First-principles data

trigonal ordered MgS0.5Se0.5 (P3m1); PET-OMat-S (machine-learned potential); minimum optical phonon frequency ω_min at the Γ point (imaginary modes negative) 69.45 cm⁻¹
trigonal BeHgS8Zn6 (P3m1); PBE+D3(BJ); orientationally averaged effective hole mass (harmonic average) 0.763 m_0
trigonal CaMoO6Ti (P312), +2% axial strain in the [0001] direction; PET-MAD-S 1.6 (machine-learned potential); cell volume per atom 12.7 Å^3/atom
In4PAs2Sb (Cm); GFN1-xTB (tight binding); cell volume per atom 28.2 Å^3/atom
tetragonal KLaO6Zr2 (I-42m), (001) biaxial strain, ε = +1.2%; HSE06@PBE; calculated smallest valence-to-conduction band gap at the same k-point 5.501 eV
RhSb3 (Im-3), -2.4% biaxial strain in the (001) plane; revTPSS; cell volume per atom 23.9 Å^3/atom; vs observed: unstrained RhSb3 (Im-3): volume = 24.59 Å³/atom (diffraction)
monoclinic In2N4ScY (Pm); PET-OMAD-S (machine-learned potential); compression modulus 174 GPa
trigonal Co2V (P-3m1); PET-OMat-S (machine-learned potential) (remark: without LO-TO splitting); top zone-centre optical mode 255 cm⁻¹
rock-salt NV; GGA-PBE (remark: doubtful: it includes the strain energy of another functional's geometry); E_f -0.91 eV atom⁻¹; vs observed: formation enthalpy = -217.3 kJ/mol (B1)
trigonal ordered ZnSe0.5Te0.5 (P3m1); AM05; minimum optical phonon frequency ω_min at the Γ point (imaginary modes negative) 40.96 cm⁻¹
ZnGeN2 (R3m); SevenNet-0 (machine-learned potential); cell volume per atom 11.9 Å^3/atom; vs observed: ZnGeN2 (Pna21): volume = 11.40 Å³/atom (diffraction)
orthorhombic Ca2Ge4HfMg2Sc (Amm2); GGA-PBEsol; cell volume per atom 20.6 Å^3/atom
tetragonal PW (I41md); GGA-PBEsol; compression modulus 261 GPa
orthorhombic Al3As2P (Imm2), -1% axial strain in the [010] direction; PET-OMAD-S (machine-learned potential); energy relative to the unstrained structure 0.696 meV per atom; uniaxial stress (+ tensile, − compressive) -1.017 GPa
Mo3VTe8 (P-6m2); rev-vdW-DF2; magnetic moment 0.06 μB/atom
tetragonal Ba3O7OsZr (I4mm); GGA-PBEsol; DOS near EF (about ±0.4 eV) 0.289 states/eV per atom; spin polarisation near the Fermi level -0.31 %; largest local magnetic moment (spin contribution) 0.104 μB
orthorhombic AgMo2Pt (Pmm2); EAM (force field); compression modulus 139 GPa
tetragonal ordered AgCl0.8Br0.2 (I4/mmm); GGA-PBEsol; compression modulus 55 GPa
orthorhombic O8SiTi3 (Cmmm); HSE06; calculated band gap 3.16 eV
tetragonal O3PbTi, (001) biaxial strain, ε = +1.6%; GW (G0W0@PBE); calculated smallest valence-to-conduction band gap at the same k-point 3.409 eV
GaAl3O6 (R3), +2.25% shear strain between [1-100] and [11-20]; GGA-PBE; calculated band gap 4.52 eV; vs observed: GaAl3O6 (alloy, R-3c): band gap = 7.88 eV (film, XPS energy-loss onset)
tetragonal Ga2NiPt (P4/mmm), ε_biax = +2.4% in the (001) plane, all other strains zero; GGA-PBE; DOS near EF (about ±0.2 eV) 0.469 states/eV per atom
trigonal AlLa5O9 (P3m1); PBE0@PBE; calculated smallest valence-to-conduction band gap at the same k-point 4.718 eV
trigonal Bi2CrMn (P-3m1); PET-OMat-S (machine-learned potential); Hill-averaged shear modulus GH 27.63 GPa; modulus of elasticity (Hill average) 71.17 GPa; elastic stiffness coefficient c11 88.79 GPa; elastic stiffness coefficient c12 49.31 GPa; elastic stiffness coefficient c13 40.65 GPa; elastic stiffness coefficient c33 70.72 GPa